Computed values

With PBEsol, we obtain for fluorite-type NiSi2 (external pressure of 10 GPa) a N(E) within ~0.2 eV of EF of 0.289 states/eV per atom, a Fermi-surface average of vF of 6.215 10⁵ m/s, an unscreened plasma energy averaged over polarisation directions of 5.370 eV and a direction-averaged ρλ of 13.20 10⁻¹⁶ Ω m². Measurements on NiSi2 (Fm-3m) at ambient pressure find a plasma energy of 4.6 eV (Drude fit to optical constants).
With WC, we obtain for cubic BaF2 an average volume per atom of 19.3 Å^3/atom. Experimentally, it has a volume of 19.86 Å³/atom (diffraction).
With PBEsol, we obtain for Zr2RuN [P6_3/mmc] an electron-phonon resistivity at 300 K of 42.0 uOhm cm.
With PET-OMat-S (machine-learned potential), we obtain for rock-salt NbC [Fm-3m] an average volume per atom of 11.4 Å^3/atom. When it is measured, the volume is 11.16 Å³/atom (diffraction).
Calculations on perovskite KMgF3 [Pm-3m] with PBE yield an average volume per atom of 13.3 Å^3/atom. When it is measured, the volume is 12.70 Å³/atom (diffraction).
With LDA, we obtain for TiTa2Ru3 [P4/mmm] a N(E) within ~0.2 eV of EF of 0.924 states/eV per atom.
With PBEsol, we obtain for Ru2Ge3 [I4/mmm] a minimum optical phonon frequency ω_min at the Γ point (imaginary modes negative) of 101.6 1/cm.
Calculations on AgRh3 [Pm-3m] with LDA yield an E_f of 0.29 eV/atom.
Calculations on scheelite SrWO4 [I41/a] with PBE yield an E_f of -2.67 eV/atom. Measurements on SrWO4 (I41/a) find a formation enthalpy of -1639 kJ/mol (298 K, Barin's thermochemical tables).
Calculations on Y2O3 [P-3m1] (using the La2O3 cell parameters) with PBEsol yield a nearest-neighbor distance averaged over all atoms of 2.395 Å and an average distance from the Y site to its 7 nearest neighbors of 2.506 Å.
With PBEsol, we obtain for InPS4 [I-4] an elastic stiffness constant C33 of 32.84 GPa, an elastic stiffness constant C44 of 18.86 GPa, a ν_VRH of 0.250, an aggregate compressional wave velocity VP of 3.451 km/s, a S-wave velocity of the polycrystalline material of 1.993 km/s and a Debye temperature (elastic) of 228.9 K. As measured, it has a C33 of 40.7 GPa (Brillouin scattering) and a C44 of 22.8 GPa (Brillouin scattering).
With PET-OMat-S (machine-learned potential), we obtain for AgCuAl2 [P4/mmm] an elastic stiffness constant C44 of 12.44 GPa, a ν_VRH of 0.399, an aggregate compressional wave velocity VP of 4.394 km/s, a S-wave velocity of the polycrystalline material of 1.805 km/s and a Debye temperature (elastic) of 245.8 K.
Calculations on GaScIn2N4 [I-4m2] with r2SCAN yield an average volume per atom of 11.7 Å^3/atom.
Calculations on zinc-blende CdS with PBEsol yield a polycrystalline shear modulus in the Voigt-Reuss-Hill approximation of 17.68 GPa, an E_Hill of 48.42 GPa, a relative energy vs. the wurtzite polymorph of 1.49 meV/atom, a ν_VRH of 0.370 and an aggregate compressional wave velocity VP of 4.205 km/s. Experimentally, CdS (P63mc) has a shear modulus of 15 GPa, a Young's modulus of 45 GPa and a Poisson's ratio of 0.38. Experimentally, CdS (hexagonal, point group 6mm, P63mc) has a longitudinal speed of sound of 4500 m/s (single crystal, extensional mode).
Calculations on MgZnTe2 [P-4m2] (+0.5% biaxial strain in the (001) plane) with PBEsol yield a minimum optical phonon frequency ω_min at the Γ point (imaginary modes negative) of 54.28 1/cm, an average κL at room temperature of 9.627 W/mK, an in-plane (⊥ c) lattice thermal conductivity at room temperature of 10.27 W/mK, a c-axis component of the lattice thermal conductivity tensor at room temperature of 8.342 W/mK and an average κL at room temperature (isotopically pure) of 9.947 W/mK.
With PBEsol, we obtain for rock-salt SrS a harmonic average of the effective mass of holes over crystal directions of 0.498 m₀, a polycrystalline shear modulus in the Voigt-Reuss-Hill approximation of 34.59 GPa, an E_Hill of 85.28 GPa, an elastic stiffness constant C11 of 122.9 GPa and an elastic stiffness constant C12 of 18.35 GPa.
With LDA, we obtain for cristobalite-type BAsO4 [I-4] (external pressure of 2.5 GPa) (remark: doubtful) a harmonic average of the effective mass of holes over crystal directions of 2.257 m₀.
With r2SCAN, we obtain for ScAu [Pm-3m] a calculated bandgap of 0.00 eV. When it is measured, the band gap is 0 eV (CsCl type, a metal, no gap).
Calculations on GaAlBAs3 [P3m1] ((11-20)-plane biaxial strain: +3%) with PBEsol yield a relative change in the (11-20) interplanar spacing of -1.523 %.
With r2SCAN, we obtain for HfZrC2 [P4/mmm] (remark: without LO-TO splitting) a highest optical phonon frequency at Γ of 567 1/cm.
Calculations on Al [Fm-3m] with PET-OMAD-S (machine-learned potential) yield an average volume per atom of 16.2 Å^3/atom. Measurements on Al (Fm-3m) find a volume of 16.41 Å³/atom (diffraction).
Calculations on BaLi [Pm-3m] with PBEsol yield a K0 of 11 GPa.
Calculations on YRh3C [Pm-3m] with PET-OMAD-S (machine-learned potential) yield an aggregate compressional wave velocity VP of 5.658 km/s, a S-wave velocity of the polycrystalline material of 2.864 km/s and a Debye temperature (elastic) of 396.8 K.
Calculations on Be2SeS [P-4m2] (superlattice, 1/1 stacking) with GW (G0W0@PBE) yield a calculated bandgap of 3.77 eV.
Calculations on Ta2GaC MAX phase with r2SCAN yield a N(E) within ~0.2 eV of EF of 0.359 states/eV per atom.
Calculations on Al4P3As [R3m] with PET-MAD-S 1.6 (machine-learned potential) yield an average volume per atom of 21.1 Å^3/atom.
Calculations on OsO2 [P42/mnm] with PBEsol yield a N(E) within ~0.2 eV of EF of 0.463 states/eV per atom, an unscreened plasma energy averaged over polarisation directions of 3.430 eV, a basal-plane Drude plasma energy ħω_p of 3.465 eV, an ωp ∥ c of 3.359 eV, a direction-averaged ρλ of 15.48 10⁻¹⁶ Ω m² and a ρλ figure of merit for basal-plane transport of 15.22 10⁻¹⁶ Ω m².
Calculations on δ′-NbN [P63/mmc] (at 8 GPa) with PBEsol yield an electron-phonon resistivity at 300 K of 13.2 uOhm cm. Experimentally, NbN (cubic, Fm-3m) at ambient pressure has a resistivity of 58 μΩ cm.
With SCAN, we obtain for Au [Fm-3m] a N(E) within ~0.4 eV of EF of 0.293 states/eV per atom.
Calculations on α-Ti (-2.4% equibiaxial strain in (0001), other strain components zero) with MEAM (force field) yield a minimum optical phonon frequency ω_min at the Γ point (imaginary modes negative) of 170.6 1/cm.
With LAK, we obtain for fluorite-type PtGa2 [Fm-3m] a N(E) within ~0.2 eV of EF of 0.357 states/eV per atom and a Fermi-surface average of vF of 11.28 10⁵ m/s.
With r2SCAN, we obtain for TiW2 [P-3m1] a phonon contribution to the basal-plane electrical resistivity at room temperature of 15.26 uOhm cm, a ρph(300 K) along c of 16.24 uOhm cm, an electron-phonon coupling parameter of 0.447 and an electron mean free path at room temperature of 5.519 nm.